Computed values

We ran PET-OMAD-S (machine-learned potential) on In2B5P7 (space group R3m) and found that its V/N is 14.7 Å3/atom.
We ran DFT (LDA) on monoclinic Co1 Fe2 Ni1 (space group P2/m, #10) (uniaxial strain ∥ [010]: -2%) and found that its magnetization M is 1.92 μB per atom.
We ran DFT (PBEsol) on 4H-Ge (+3% (10-10) biaxial strain) and found that its unit-cell parameter c is 13.56 Å, its density is 5.027 g/cm^3, its mean nearest-neighbour (NN) spacing is 2.475 Å, its minimum distance from Ge to its nearest neighbors is 2.475 Å, its longest Ge bond length in the first coordination shell is 2.536 Å and its out-of-plane strain ε⊥ for the (10-10) orientation is -1.658 %. As measured, unstrained Ge (4-layer polytype, P63/mmc) has a = 3.99, c = 13.107 Å (powder X-ray diffraction refinement). As measured, unstrained Ge (Fd-3m) has a density of 5.36 g/cm³ (298 K).
When tetragonal O6 Ru1 Sr2 Zr1 (space group I4/m, #87) (uniaxial strain ∥ [001]: +2%) is calculated with DFT (PBE), the magnetization M is 0.20 μB per atom.
When Bi2S3 (space group C2/m) is calculated with PBE+D3(BJ), the formation energy per atom is -0.43 eV atom⁻¹. When Bi2S3 (orthorhombic, Pnma) is measured, the formation enthalpy is -143.1 kJ/mol (298 K).
We ran DFT (PBEsol) on tetragonal C1 Mn2 Re1 Sn1 (space group P4/mmm, #123) (-0.5% (001) biaxial strain) and found that its magnetization M is 0.52 μB per atom.
When rhombohedral Ag1 Br4 Li3 (space group R-3m, #166) is calculated with SevenNet-l3i5+D3(BJ) (machine-learned potential), the shear modulus (VRH average) is 13.82 GPa, the modulus of elasticity (Hill average) is 36.49 GPa, the second-order elastic constant C11 is 53.58 GPa, the second-order elastic constant C12 is 21.70 GPa, the second-order elastic constant C13 is 23.77 GPa and the second-order elastic constant C33 is 59.68 GPa.
We ran SCAN on InAuO (space group Cmme) (at 9 GPa) and found that its calculated electronic band gap is 0.00 eV.
When monoclinic Se5 Ta1 V1 (space group Pm, #6) (+2% (001) biaxial strain) is calculated with GLLB-SC, the calculated electronic band gap is 0.61 eV.
We ran HSE06@PBE on rhombohedral Ge1 Li8 O6 (space group R-3, #148) and found that its calculated min. direct gap is 5.956 eV.
When rhombohedral Co1 Li1 O1 Se1 (space group R3m, #160) (at a pressure of 3 GPa) is calculated with PBE+U, the CBM effective mass is 2.24 mₑ.
We ran SevenNet-l3i5 (machine-learned potential) on rhombohedral As2 Sn1 Zn1 (space group R3m, #160) and found that its V/N is 26.3 Å3/atom. Experiment gives As2 Sn1 Zn1 (I-42d) a volume of 25.04 Å³/atom (diffraction).
When monoclinic O3 Si1 Zn1 (space group C2/m, #12) (uniaxial strain ∥ [010]: +1%) is calculated with HSE06@PBE, the calculated electronic band gap is 4.50 eV.
We ran DFT (PBEsol) on wurtzite GaP (space group P63mc, #186) (uniaxial strain ∥ [1-100]: +1.5%) (remark: doubtful) and found that its ⟨ε∞⟩ is 10.43 and its static refractive index n(0) averaged over directions is 3.229. In the lab, unstrained GaP (F-43m) shows an electronic permittivity of 9.11 (300 K) and a refractive index of 3.3 (at 1-2 THz).
We ran WC on rhombohedral Mn1 Se3 Sn1 (space group R3, #146) (uniaxial strain ∥ [0001]: -1%) and found that its electronic density of states near the Fermi level (within about 0.2 eV) is 0.417 states/eV per atom, its spin polarization near the Fermi level is 15.08 % and its highest spin moment of any atom is 4.035 μB.
When InSe (space group Pnnm) is calculated with DFT (LDA), the V/N is 24.7 Å3/atom.
We ran hybrid DFT (HSE06) on monoclinic Ag1 Bi1 O2 (space group C2/c, #15) (constrained to the NaBiO2 lattice) and found that its calculated electronic band gap is 1.64 eV.
We ran GFN1-xTB (tight binding) on hexagonal Mo2 S8 Ta1 W1 (space group P-6m2, #187) and found that its V/N is 17.3 Å3/atom.
When rhombohedral Al1 O6 Sc3 (space group R3, #146) (constrained to the In3AlO6 lattice) is calculated with DFT (PBE), the mean nearest-neighbour (NN) spacing is 2.049 Å and the average Sc-site bond length (6 nearest neighbors) is 2.193 Å.
We ran TPSS on trigonal Al2 C1 N1 Ti4 (space group P-3m1, #164) (remark: doubtful: it includes the strain energy of another functional's geometry) and found that its formation energy per atom is -1.00 eV atom⁻¹.
When cubic Al1 In3 N4 (space group P-43m, #215) is calculated with HSEsol, the calculated electronic band gap is 1.38 eV.
We ran DFT (PBEsol) on monoclinic As5 Ga3 In3 N1 (space group Pm, #6) (uniaxial strain ∥ [001]: -0.8%) and found that its E_strain is 0.569 meV atom⁻¹ and its uniaxial stress (tension positive) is -0.943 GPa.
We ran PET-MAD-S 1.6 (machine-learned potential) on BaAg2TiSe4 (space group I222) (-2% biaxial strain in the (001) plane) and found that its E_strain is 4.249 meV atom⁻¹ and its avg. in-plane stress (+ = tension) is -1.291 GPa.
We ran DFT (PBEsol) on orthorhombic Au3 Cu1 Sn4 (space group Pmma, #51) (uniaxial strain ∥ [001]: +1%) and found that its a-axis length is 5.439 Å, its cell parameter along the b axis is 4.203 Å, its unit-cell parameter c is 15.11 Å, its density is 10.86 g/cm^3, its mean nearest-neighbour (NN) spacing is 2.739 Å and its minimum distance from Cu to its nearest neighbors is 2.664 Å.